r2SCAN run on Sc6ZnIn (P4/mmm) finished: volume per atom = 22.2 Å³ per atom
r2SCAN run on tetragonal VPt₈ (I4/mmm) finished: worst-axis ρ0λ = 8.10 ×10⁻¹⁶ Ω m²
r2SCAN run on LaNi6Ga4 (P-6m2) finished: volume per atom = 14.1 Å³ per atom
r2SCAN run on orthorhombic KCuPu₂S₄ (Cmcm) finished: me* along a = 1.2 m₀, conduction-band effective mass along c = 11 m₀, conduction-band effective mass along b = 13 m₀
r2SCAN run on tetragonal LaNi₂GeP (P4/nmm) finished: elastic tensor component C11 = 221 GPa, elastic tensor component C12 = 73.9 GPa, elastic tensor component C13 = 105 GPa, elastic tensor component C33 = 201 GPa, elastic tensor component C44 = 96.0 GPa, elastic tensor component C66 = 59.1 GPa
r2SCAN+rVV10 run on tetragonal BaBiTe₂F (P4/nmm) finished: unsigned quadrupole coupling constant (QCC) of Bi = 341 MHz, max. NQR freq. (Bi) = 56.8 MHz, electric field gradient Vzz at F = 0.051 ×10²¹ V/m², EFG asymmetry parameter η at the F site = 0.00
r2SCAN shifted to the HSE06 gap run on orthorhombic TlErF₄ (Cmcm) finished: refractive index n (λ → ∞) = 1.59, ε_inf = 2.52, refractive index at a wavelength of 589 nm = 1.61, optical anisotropy Δn in the long-wavelength limit = 0.019, Δn at 589 nm = 0.021, Abbe no. = 42
r2SCAN shifted to the HSE06 gap run on BaBPO5 (P3121) finished: refractive index n (λ → ∞) = 1.65, ε_inf = 2.72, refractive index at a wavelength of 589 nm = 1.66, optical anisotropy Δn in the long-wavelength limit = 0.017, Δn at 589 nm = 0.018, Abbe no. = 83
r2SCAN run on monoclinic Mg₂GaGe (P2₁/m) finished: average net Bader charge per Mg atom = 1.57 e, average net Bader charge per Ga atom = -1.30 e, average net Bader charge per Ge atom = -1.83 e
r2SCAN+rVV10 run on triclinic C₇H₉NO₄S (P1̄) finished: volume per atom = 8.7 Å³ per atom [experiment: volume 9.14 Å³/atom (295 K, diffraction)]
r2SCAN+rVV10 shifted to the HSE06 gap run on monoclinic CsKCuCl₄ (P2₁/m) finished: refractive index at 589 nm for light polarized at 32° to a = 1.69, n at 589 nm along the indicatrix axis 42° from the crystallographic c axis = 1.77, refractive index nb at 589 nm = 1.87
r2SCAN run on orthorhombic La₁₂InSi₅ (Immm) finished: volume per atom = 30.8 Å³ per atom